Computed values

HSE06 gives the (110) surface of cubic Cu1 Ga1 Hf1 Pd1 (space group No. 216) (6.6 Å film) a calculated electronic band gap of 0.00 eV.
PBEsol predicts that the point defect Al_Sn (site 1 of 3) in orthorhombic Ba2 Cu1 Sn4 Zn3 (space group No. 21) (1 in 12) (remark: doubtful) has a near-Fermi-level density of states (DOS, window half-width ≈ 0.4 eV) of 0.319 states/eV per atom.
Experimentally, Mg0.5Zn0.5O (alloy, P63mc) has a band gap of 4.5 eV (film). HSE12 predicts that the (100) surface of orthorhombic ordered Mg0.5Zn0.5O (space group No. 51) (14.8 Å film) has a calculated min. direct gap of 4.597 eV.
HSE06 predicts that the point defect Li_Zn (site 2 of 2) in monoclinic Mg1 O3 Zn2 (space group No. 11) (1 in 8) (remark: doubtful: it includes the strain energy of another functional's geometry) has an energy of substitution of 1.01 eV.
LDA gives Sn substituting for P (next to 3 Al and 1 Ga) in Ga5Al3N6P2 (space group Cm) (1 in 4) a near-Fermi-level density of states (DOS, window half-width ≈ 0.4 eV) of 0.054 states/eV per atom.
r2SCAN predicts that the (010) surface of orthorhombic Au4 Pd3 Y1 (space group No. 71) (10.3 Å film) has a γ_surf of 1.32 J m-2.
r2SCAN predicts that monoclinic O6 Ta1 V1 Zn1 (space group No. 8) has a mh* (harmonic average over directions) of 1.595 m_e.
LDA predicts that the (110) surface of Sc5SiS4 (space group I4/m) (5.8 Å film) (remark: doubtful: it includes the strain energy of another functional's geometry) has a γ_surf of 1.14 J m-2.
r2SCAN gives the point defect V_Ru^{×} (site 3 of 3) in tetragonal Al6 Cu2 Ir1 Ru3 (space group No. 99) (48-atom cell, from the pure elements) a formation energy E_f of 1.67 eV.
HSE06 predicts that cubic Al7 Ni1 (space group No. 225) has a near-Fermi-level density of states (DOS, window half-width ≈ 0.4 eV) of 0.353 states/eV per atom.
r2SCAN predicts that Nb2IrPd (space group P4/mmm) has an atomic volume of 16.0 Å³ per atom.
PBEsol gives Ni7Li5 (space group Pmm2) a total magnetic moment per atom of 0.17 μB per atom.
HSE06 predicts that the (010) surface of CuHg2InSe4 (space group Cm) (6.3 Å film) has an electron affinity of 4.07 eV.
r2SCAN gives the (110) surface of cubic Co1 Ga1 Mn1 Pt1 (space group No. 216) (8.4 Å film) a near-Fermi-level density of states (DOS, window half-width ≈ 0.2 eV) of 0.379 states/eV per atom, a spin polarization near the Fermi level of 6.28 % and a highest spin magnetic moment among all atomic sites of 3.982 μB.
PBEsol gives the point defect Ga_Mn (7-fold site) in orthorhombic manganese selenide (space group No. 25) (1 in 12) an energy of substitution of 0.45 eV.
vdW-DF2 gives a film with its surfaces parallel to the (100) planes of Al1 Zn1 Zr2 (about 11 Å thick ({110} on the underlying tetragonal axes), with Tl for the outermost Al) a vacuum work function of 4.15 eV.
r2SCAN predicts that monoclinic Ge1 Mg1 O3 Sn1 (space group No. 8) (remark: doubtful: the cell and its end members may not have kept one structure) has an enthalpy of mixing ΔH_mix from the C2/m end members MgSn2O3 and MgGe2O3 of 15.29 meV per atom.
HISS predicts that CdInGaO4 (space group Cm) has a calculated widest DOS gap near the Fermi level EF of 3.153 eV and a calculated highest occupied to lowest unoccupied eigenvalue gap of 3.153 eV.
r2SCAN gives Y8TeSeS6 (space group Immm) a mean Te–neighbor distance (6 nearest neighbors) of 3.050 Å.
HSE06 predicts that hexagonal C2 P1 Se1 Zr4 (space group No. 187) has an atomic volume of 15.9 Å³ per atom.
r2SCAN predicts that the (101) surface of Mg4SnSb (space group P4/mmm) (3.9 Å film) has a γ_surf of 0.53 J m-2.
r2SCAN predicts that the (100) surface of RbNa2NiO2 (space group I4/mmm) (4.6 Å film) has a mean nearest-neighbor separation of 2.158 Å, a slab thickness d between the centres of the outermost atoms of 3.342 Å and a minimum distance between any two atoms of 1.768 Å.
r2SCAN gives the (110) surface of Ta4Mo5 (space group I4/mmm) (6.8 Å film) a vacuum work function of 4.75 eV.
HSE12s gives the point defect Ce_La (16-fold site) in monoclinic Ir7 La3 Pt2 (space group No. 12) (1 in 9) a near-Fermi-level density of states (DOS, window half-width ≈ 0.4 eV) of 0.551 states/eV per atom.
When undoped YVO4 (I41/amd) is measured, the band gap is 3.7 eV (host lattice of activated phosphor). PBEsol predicts that the point defect Ba_Y in tetragonal yttrium orthovanadate (space group No. 141) (1 in 6) has a calculated widest DOS gap near the Fermi level EF of 2.752 eV and a calculated highest occupied to lowest unoccupied eigenvalue gap of 0.000 eV.
rev-vdW-DF2 gives orthorhombic Al2 Au1 Mg8 (space group No. 71) (remark: doubtful: it includes the strain energy of another functional's geometry) an enthalpy of formation of -0.13 eV/atom.
PBEsol predicts that the (100) surface of tetragonal ordered Ba0.5Ca0.5Te2 (space group No. 125) (6.9 Å film) has an electron affinity of 3.83 eV.
PET-OMAD-S (machine-learned potential) predicts that the (100) surface of tetragonal P1 Sc5 Se4 (space group No. 87) (8.5 Å film) has a γ_surf of 0.95 J m-2.
PBEsol gives the (110) surface of tetragonal Al3 Fe4 Si1 (space group No. 123) (6.0 Å film) a near-Fermi-level density of states (DOS, window half-width ≈ 0.2 eV) of 1.187 states/eV per atom, a spin polarization near the Fermi level of -60.44 % and a highest spin magnetic moment among all atomic sites of 1.798 μB.
PBEsol predicts that the point defect Rh_Cu (site 1 of 2) in kesterite copper zinc germanium sulfide (1 in 10) has a net spin magnetisation per cell of 2 μB and a highest spin magnetic moment among all atomic sites of 0.867 μB.
PBEsol predicts that a neutral K vacancy in KCu2TaSe4 (space group Pm) (32-atom cell, from the pure elements) has a formation energy E_f of 2.88 eV.
BEEF-vdW predicts that the point defect Pd_Ge in cubic Fe3 Ge1 (space group No. 221) (1 in 8) (remark: doubtful) has a net spin magnetisation per cell of 55.01 μB.